ilmenite ZnSnO3, cadmium on the tin site (Cd_Sn), 12.5% Cd doping by hybrid DFT (HSE06) -> a 5.304 Å, length of lattice vector c 14.14 Å, average of the 6 shortest interatomic distances from the doping site 2.177 Å, atomic volume change ΔΩ/Ω0 0.552 %
orthorhombic LaTiO3 (No. 62), chlorine on the oxygen site (Cl_O) (4-fold site), site fraction 1/24 by DFT (r2SCAN) -> a 5.603 Å, b lattice parameter 8.084 Å, length of lattice vector c 5.587 Å, average of the 2 shortest interatomic distances from the doping site 2.321 Å, atomic volume change ΔΩ/Ω0 3.007 %
CaNiAgGe (No. 129) by DFT (r2SCAN) -> a 3.969 Å, length of lattice vector c 10.05 Å
La3Rh9B2Ge (No. 164) by DFT (r2SCAN) -> a 6.142 Å, length of lattice vector c 7.644 Å
ordered Hf0.8Ti0.2S2 (No. 164) by r2SCAN+D3(BJ) -> a 3.592 Å, length of lattice vector c 29.15 Å
MnGa2S2Se2 (No. 5), lead on the gallium site (Pb_Ga) (site 1 of 2), site fraction 1/10 by DFT (r2SCAN) -> a 7.908 Å, b lattice parameter 10.61 Å, length of lattice vector c 5.594 Å, average of the 4 shortest interatomic distances from the doping site 2.729 Å, atomic volume change ΔΩ/Ω0 2.930 %
alpha-V2O5, gallium on the vanadium site (Ga_V), site fraction 1/8 by DFT (r2SCAN) -> a 3.548 Å, b lattice parameter 11.73 Å, length of lattice vector c 4.174 Å, average of the 5 shortest interatomic distances from the doping site 1.927 Å
Ba2CaAl2P4 (C2/m), Sr substituting for Ba, 25% Sr by hybrid DFT (HSE06) -> a 15.59 Å, b lattice parameter 4.004 Å, length of lattice vector c 7.549 Å, average of the 14 shortest interatomic distances from the doping site 3.564 Å, atomic volume change ΔΩ/Ω0 -1.523 %
CaIn3 (No. 194) by DFT (r2SCAN) -> a 6.792 Å, length of lattice vector c 5.188 Å
LaPdGeN (No. 129) by DFT (r2SCAN) -> a 3.982 Å, length of lattice vector c 8.863 Å, ρ_calc 7.844 g/cc, mean NN distance 2.157 Å, shortest interatomic distance d_min 1.890 Å
ordered Sn0.25Si0.25Ge0.5 (No. 38), cobalt on the silicon site (Co_Si), site fraction 1/8 by DFT (r2SCAN) -> a 4.119 Å, b lattice parameter 8.238 Å, length of lattice vector c 11.58 Å, average of the 4 shortest interatomic distances from the doping site 2.331 Å, atomic volume change ΔΩ/Ω0 -1.198 %
NbSi26C27 (F-43m) by DFT (r2SCAN) -> a 13.13 Å
ZrIrCo (No. 74) by DFT (r2SCAN) -> a 4.912 Å, b lattice parameter 5.231 Å, length of lattice vector c 7.052 Å, ρ_calc 12.55 g/cc, mean NN distance 2.617 Å, avg. distance from Co to its 6 NNs 2.496 Å
LiFePO4 (No. 63), chromium on the iron site (Cr_Fe), site fraction 1/4 by DFT (r2SCAN) -> a 5.622 Å, b lattice parameter 8.225 Å, length of lattice vector c 6.098 Å, average of the 6 shortest interatomic distances from the doping site 2.168 Å, atomic volume change ΔΩ/Ω0 0.007 %
CsAgBiCl6 (No. 5) by DFT (r2SCAN) -> a 7.209 Å, b lattice parameter 11.80 Å, length of lattice vector c 7.676 Å, ρ_calc 3.375 g/cc, mean NN distance 2.634 Å, β (conventional cell) 93.58 deg
fischesserite Ag3AuSe2 by DFT (r2SCAN) -> a 10.03 Å [expt.: a = 9.967 Å (β (fischesserite, cI48), natural mineral)]
Hf4SSe4Te3 (P1) by r2SCAN+D3(BJ) -> a 3.809 Å, b lattice parameter 6.591 Å, length of lattice vector c 13.44 Å
Fe11Co (No. 187) by DFT (PBEsol) -> a 2.428 Å, length of lattice vector c 23.08 Å
MoNi5 (No. 216), titanium on the molybdenum site (Ti_Mo), site fraction 1/4 by DFT (PBEsol) -> a 6.457 Å, average of the 16 shortest interatomic distances from the doping site 2.720 Å, atomic volume change ΔΩ/Ω0 0.182 %
InGa6As6Sb (No. 8), tin on the gallium site (Sn_Ga) (site 5 of 6), site fraction 1/18 by DFT (r2SCAN) -> a 7.155 Å, b lattice parameter 4.133 Å, length of lattice vector c 23.66 Å, average of the 4 shortest interatomic distances from the doping site 2.656 Å, atomic volume change ΔΩ/Ω0 1.766 %
HfZr2SnSe8 (No. 164) by r2SCAN+D3(BJ) -> a 3.791 Å, length of lattice vector c 24.75 Å
Rh3NiZn4 (P4/mmm), Mn substituting for Ni, 1 in 4 by DFT (r2SCAN) -> a 2.987 Å, length of lattice vector c 11.70 Å, average of the 8 shortest interatomic distances from the doping site 2.612 Å, atomic volume change ΔΩ/Ω0 1.332 %
Cs3K2AgSb2 (No. 166) by DFT (r2SCAN) -> a 6.268 Å, length of lattice vector c 29.52 Å, ρ_calc 4.108 g/cc, mean NN distance 3.337 Å, shortest interatomic distance d_min 2.695 Å
Cu3Au-type PtNi3 by DFT (r2SCAN) -> a 3.623 Å [expt.: a = 3.646 Å (295 K)]
YAu2Ga2 (No. 139) by DFT (r2SCAN) -> a 4.012 Å, length of lattice vector c 12.23 Å
ordered MgGeSe1.5Te1.5 (No. 8) by DFT (r2SCAN) -> a 17.15 Å, b lattice parameter 4.087 Å, length of lattice vector c 7.926 Å, ρ_calc 4.883 g/cc, mean NN distance 2.631 Å, β (conventional cell) 94.90 deg
ordered Sn1.5GeSi0.5N4 (No. 160), oxygen on the nitrogen site (O_N) (site 1 of 4), site fraction 1/32 by DFT (r2SCAN) -> a 6.077 Å, length of lattice vector c 14.82 Å, mean separation between the doped site and its nearest neighbour (NN) 1.734 Å, atomic volume change ΔΩ/Ω0 0.789 %
La3CuGeS7 (No. 173), bismuth on the sulfur site (Bi_S) (site 2 of 3), site fraction 1/14 by DFT (r2SCAN) -> a 10.48 Å, length of lattice vector c 6.033 Å, mean separation between the doped site and its nearest neighbour (NN) 2.582 Å, atomic volume change ΔΩ/Ω0 3.757 %
Ba2Pd4As3Bi (No. 21) by DFT (r2SCAN) -> a 6.497 Å, b lattice parameter 6.503 Å, length of lattice vector c 10.59 Å
BeAg2SiTe4 (No. 82) by hybrid DFT (HSE06) -> a 6.257 Å, length of lattice vector c 11.44 Å, ρ_calc 5.658 g/cc, mean NN distance 2.545 Å, avg. distance from Te to its 4 NNs 2.643 Å
YPt2Pd3 (No. 166) by DFT (r2SCAN) -> a 5.659 Å, length of lattice vector c 21.34 Å, ρ_calc 13.44 g/cc, mean NN distance 2.804 Å, shortest interatomic distance d_min 2.778 Å
PtPd2Ni5Si4 (No. 6) by DFT (r2SCAN) -> a 5.886 Å, b lattice parameter 3.580 Å, length of lattice vector c 6.981 Å